With DFT-LDA, we obtain for BN (space group P6̄m2) (-1.5% isotropic strain within the (0001) plane) (remark: doubtful) a hole effective mass (harmonic mean over directions) of 0.857 m_e.
With DFT (PBE), we obtain for zinc-blende InN a Vickers hardness predicted by an empirical model of 7.853 GPa, a polycrystalline longitudinal sound velocity of 5.357 km s⁻¹, an isotropic aggregate VS of 2.799 km s⁻¹ and a Debye temperature ΘD from the average sound velocity of 369.1 K. As measured, InN (wurtzite, P63mc) has a Knoop hardness of 1140 kgf/mm² and a Debye temperature of 660 K (calorimetric, calorimetry).
With DFT (PBEsol), we obtain for AgZr (space group P4/nmm) (using the TiAg cell parameters) a room-temperature resistivity of 13.9 μΩ cm.
Calculations on rock-salt CsF (space group Fm3̄m) with DFT (PBEsol) yield a VRH shear modulus G of 10.95 GPa, an aggregate Young's modulus Y (VRH) of 28.81 GPa, a stiffness matrix element C11 of 50.32 GPa, a stiffness matrix element C12 of 13.79 GPa, a stiffness matrix element C44 of 7.68 GPa and an isotropic Poisson ratio (VRH) of 0.315. Experiment gives it a shear modulus of 9.61 GPa (NaCl structure, polycrystal, 298 K, Voigt-Reuss-Hill average of single-crystal constants, from single-crystal elastic constants), a Young's modulus of 25.41 GPa (NaCl structure, polycrystal, 298 K, Voigt-Reuss-Hill average of single-crystal constants, from single-crystal elastic constants), a C11 of 44.06 GPa (NaCl structure, single crystal, 298 K, adiabatic, ultrasonic), a C12 of 13.8 GPa (NaCl structure, single crystal, 298 K, adiabatic, ultrasonic), a C44 of 7.75 GPa (300 K) and a Poisson's ratio of 0.318 (Voigt-Reuss-Hill average of Haussühl's measured elastic constants).
With DFT (PBEsol), we obtain for ZnNaAs (space group P4/nmm) (remark: without LO-TO splitting) a top zone-centre optical mode of 226 cm^-1.
Calculations on zinc-blende CdTe (space group F-43m) (+1% biaxial strain in the (001) plane) with DFT (PBEsol) (remark: without LO-TO splitting) yield a top zone-centre optical mode of 141 cm^-1. In experiments on unstrained CdTe (F-43m), the highest zone-centre phonon is 141 cm⁻¹ (Raman scattering).
Calculations on SnSi₃ (space group P3m1) (-2% isotropic strain within the (0001) plane) with LAK yield a calculated electronic band gap of 0.32 eV.
With DFT (PBEsol), we obtain for TaRuSb (space group F-43m) a VRH shear modulus G of 75.54 GPa, an aggregate Young's modulus Y (VRH) of 200.7 GPa, a stiffness matrix element C11 of 293.1 GPa, a stiffness matrix element C12 of 145.3 GPa and a stiffness matrix element C44 of 76.66 GPa.